β-Ag2MoO4, at the r2SCAN geometry by r2SCANh -> computed energy band gap 3.30 eV [experiment: optical gap 3.38 eV (the highest of five samples, the lowest being 3.30 eV, at an unstated temperature, by diffuse reflectance, on a powder)]
B20 CoSi (P213) by AM05 -> Co spin magnetic moment ms 0.00 μB
chalcopyrite CuGaTe2 (I-42d, No. 122) by BEEF-vdW -> average volume per atom 29.1 Å^3/atom
Na2MoO4 (Fd-3m) by revPBE+D3 -> static εr 6.1 [experiment: static permittivity 4.1 (α, ceramic, at 13.394 GHz, sintered at 660 °C)]
AlOCl (Pmmn, No. 59) by HSEsol -> heat of formation -2.57 eV/atom [experiment: formation enthalpy -794.8 kJ/mol, or -2.746 eV/atom (powder, 298 K, solution calorimetry)]
Cs2CuCl4 (Pnma, No. 62) by SCAN -> bulk elastic modulus 15 GPa [experiment: bulk modulus 15 GPa]
Rb2CO3 (P21/c, No. 14) by HSE06+D3 -> computed energy band gap 5.56 eV
fluorite CdF2 (Fm-3m) by revTPSS -> zone-center TO phonon frequency 216 1/cm [experiment: zone-centre TO phonon 202 cm⁻¹ (fluorite, single crystal, 295 K)]